Simulation summary

[DFT (PBEsol)] GaAl3P2As2 [P3m1]: volume per atom = 21.6 Å³ per atom
[DFT (PBEsol)] BaNiCu2 [R-3m, rhombohedral]: volume per atom = 19.9 Å³ per atom
[DFT (PBEsol)] Co4Ge6SnSi [Cm, monoclinic]: volume per atom = 14.4 Å³ per atom
[DFT (PBEsol)] Cu2NiAsS4 [I-42m, tetragonal]: volume per atom = 17.4 Å³ per atom
[SevenNet-0 (machine-learned potential)] Fe5Ge [P-3m1]: volume per atom = 11.8 Å³ per atom
[DFT (r2SCAN)] KRbPt2F12 [R-3m, rhombohedral]: volume per atom = 15.3 Å³ per atom
[SevenNet-0 (machine-learned potential)] SiSn [C2, monoclinic]: volume per atom = 27.2 Å³ per atom
[DFT (PBEsol)] EuCu2Ge2 [Fmmm]: volume per atom = 17.1 Å³ per atom
[rVV10] Hf3SnS8 [P2/m, monoclinic]: volume per atom = 23.1 Å³ per atom
[MACE-MPA-0+D3(BJ) (machine-learned potential)] MgZn3Ge2Si2O12 [P1, triclinic]: volume per atom = 11.4 Å³ per atom
[DFT (PBEsol)] Hg2ZnSTe2 [I-4m2]: volume per atom = 29.1 Å³ per atom
[PET-OMat-S (machine-learned potential)] alpha-RbN3: volume per atom = 19.7 Å³ per atom
[HSE12] RuCu5 [Pm]: volume per atom = 12.3 Å³ per atom
[DFT (PBEsol)] Sc5GeSe5 [C2/m, monoclinic]: volume per atom = 21.2 Å³ per atom
[DFT (PBEsol)] Sm2OS2 [P21/c, monoclinic]: volume per atom = 19.7 Å³ per atom
[rev-vdW-DF2] In2Sb2Ga2Te9 [C2/m, monoclinic]: volume per atom = 32.2 Å³ per atom
[DFT (r2SCAN)] BaSnS3 [P4mm, tetragonal]: volume per atom = 27.9 Å³ per atom
[MACE-MPA-0 (machine-learned potential)] YbBr2 [Pbca, orthorhombic]: volume per atom = 29.3 Å³ per atom [expt.: YbBr2 (Pnnm): volume 33.46 Å³/atom (diffraction)]
[DFT (r2SCAN)] MnPd4Al5 [P4/mmm, tetragonal]: volume per atom = 14.2 Å³ per atom
[DFT (PBEsol)] Ru3Pt2Ni [P3m1, trigonal]: volume per atom = 13.5 Å³ per atom
[MACE-MPA-0 (machine-learned potential)] Zr6N5O [C2/m]: volume per atom = 12.4 Å³ per atom
[DFT (r2SCAN)] AgCu2AsSe2S2 [Fmm2]: volume per atom = 21.0 Å³ per atom
[hybrid DFT (HSE06)] SrCaScAgTe4 [P2/m, monoclinic]: volume per atom = 30.6 Å³ per atom
[DFT (r2SCAN)] TaVCo [P4/nbm, tetragonal]: volume per atom = 13.9 Å³ per atom